First-principles data

Within r²SCAN, Eu2Mo3O12 [C2/c] is found to have a heat of formation of -2.52 eV atom⁻¹.
Within r²SCAN+D4, Te$_{2}$O$_{3}$F$_{2}$ [P$\bar{1}$] is found to have a heat of formation of -1.55 eV atom⁻¹.
Within r²SCAN, Zr$_{2}$ZnN [P6$_{3}$/mmc] is found to have a heat of formation of -1.07 eV atom⁻¹.
Within r²SCAN, Pt$_{2}$NiGe [Fmmm] is found to have a heat of formation of -0.32 eV atom⁻¹.
Within r²SCAN+rVV10, Cu$_{8}$Si [Cmcm] is found to have a heat of formation of -0.04 eV atom⁻¹.
yavapaiite-type BaMo(PO$_{4}$)$_{2}$ was studied in HSE06, where its heat of formation equals -2.51 eV atom⁻¹.
Within r²SCAN, Hf2ZnB2 [P-6m2] is found to have a heat of formation of -0.64 eV atom⁻¹.
Within r²SCAN, Bi$_{4}$O$_{4}$Te$_{3}$ [Amm2] is found to have a heat of formation of -0.75 eV atom⁻¹.
Zr12(CN)C7N4 [P3m1] (nonmagnetic calculation) was studied in r²SCAN, where its heat of formation equals -1.23 eV atom⁻¹.
Sc5GaTe4 [Cmcm] was studied in r²SCAN+rVV10, where its heat of formation equals -1.15 eV atom⁻¹.
CaScBi [P4/nmm] was studied in r²SCAN, where its heat of formation equals -0.79 eV atom⁻¹.
In experiments on SrWO4 (I41/a), the formation enthalpy is -1639 kJ/mol, or -2.832 eV/atom (298 K, Barin's thermochemical tables). Within HSE06+D3, scheelite strontium tungstate is found to have a heat of formation of -2.69 eV atom⁻¹.
Within r²SCAN, RuCuGe24Si32P6 [P1, No. 1] is found to have a heat of formation of 0.02 eV atom⁻¹.
In the lab, Mn5Al8 (R3m) shows a formation enthalpy of -40.8 kcal/mol (298 K). Within r²SCAN, γ2-Mn5Al8 [R3m] is found to have a heat of formation of -0.24 eV atom⁻¹.
Al$_{7}$V$_{24}$BO$_{72}$ [P$\bar{1}$] was studied in r²SCAN, where its heat of formation equals -2.59 eV atom⁻¹.
When CuO (monoclinic, C2/c) is measured, the formation enthalpy is -157.3 kJ/mol, or -0.8152 eV/atom. zinc-blende cupric oxide was studied in r²SCAN, where its heat of formation equals -0.54 eV atom⁻¹.
LiFe6Ge5 [R-3m] was studied in r²SCAN, where its heat of formation equals -0.10 eV atom⁻¹.
Within r²SCAN+D4, ZrSiTe [P4/nmm] is found to have a heat of formation of -0.91 eV atom⁻¹.
Experimentally, LaZn5 (P6/mmm) has a formation enthalpy of -188.4 kJ/mol (powder, 298 K, solution calorimetry in liquid tin). LaZn$_{5}$ [P6/mmm] was studied in r²SCAN+rVV10, where its heat of formation equals -0.35 eV atom⁻¹.
SiAs4Te7 [P-3m1] was studied in r²SCAN+D4, where its heat of formation equals 0.05 eV atom⁻¹.
LaMg$_{5}$Pd$_{2}$ [Immm] was studied in r²SCAN, where its heat of formation equals -0.46 eV atom⁻¹.
Within r²SCAN, DyTl [Pm$\bar{3}$m] is found to have a heat of formation of -0.45 eV atom⁻¹.
fcc thorium was studied in r²SCAN, where its heat of formation equals 0.00 eV atom⁻¹.
Within r²SCAN+rVV10, K$_{6}$MgO$_{4}$ [P6$_{3}$mc] is found to have a heat of formation of -1.56 eV atom⁻¹.